Calculated properties

At the PBEsol level, the (111) surface plane of β-Mg2Si (14.6-Å-thick slab) shows a calculated min. direct gap of 1.161 eV. When bulk Mg2Si (Fm-3m) is measured, the smallest direct gap is 2.17 eV.

At the PBE level, the (11-20) surface plane of Ga2AlB2P5 (R3m) (7.2-Å-thick slab) shows a calculated min. direct gap of 1.134 eV.

According to LDA, the (010) surface plane of Ta2O5 (Cmmm) (12.9-Å-thick slab) has a calculated min. direct gap of 1.905 eV. In the lab, bulk Ta2O5 (Amm2) shows a band gap of 4.0 eV (powder, diffuse reflectance).

At the PBEsol level, the (100) surface plane of ZrOSe (P4/nmm) (3.6-Å-thick slab) shows a calculated min. direct gap of 1.531 eV.

According to PBEsol, the (11-20) surface plane of GaAlAs2 (P3m1) (16.0-Å-thick slab) has a calculated min. direct gap of 1.207 eV.

According to LDA, GaTe (R3m) (remark: doubtful: the gap is so narrow that the bands may be crossed or inverted) has a calculated min. direct gap of 0.254 eV. When GaTe (P63/mmc) is measured, the smallest direct gap is 1.45 eV (film, optical transmission).

At the HSE06@PBE level, the (001) surface plane of tetragonal PbWO4 (9.2-Å-thick slab) shows a calculated min. direct gap of 4.776 eV. Experimentally, bulk PbWO4 (I41/a) has an optical gap of 3.8 eV (Urbach fit of room-temperature absorption edge).

At the r²SCAN+rVV10 level, anti-K2NiF4-type Ca4P2O shows a calculated min. direct gap of 1.820 eV.

According to LDA, the (11-20) surface of Al2NP (P3m1) (5.2 Å film) has a calculated min. direct gap of 1.522 eV.

According to HSE06@PBE, GaAlSb2 (R3m) has a calculated min. direct gap of 0.628 eV.

At the HSE06 level, the (0001) surface plane of β-Sn3N4 (P6_3/m) (8.7-Å-thick slab) shows a calculated min. direct gap of 0.859 eV. In the lab, bulk Sn3N4 (γ, spinel, Fd-3m) shows a band gap of 1.55 eV.

At the HSE06@PBE level, the (101) surface of HfO2 (P42/nmc) (11.9 Å film) shows a calculated min. direct gap of 6.109 eV. In experiments on bulk HfO2 (monoclinic, P21/c), the smallest direct gap is 5.61 eV (powder, 300 K, diffuse reflectance).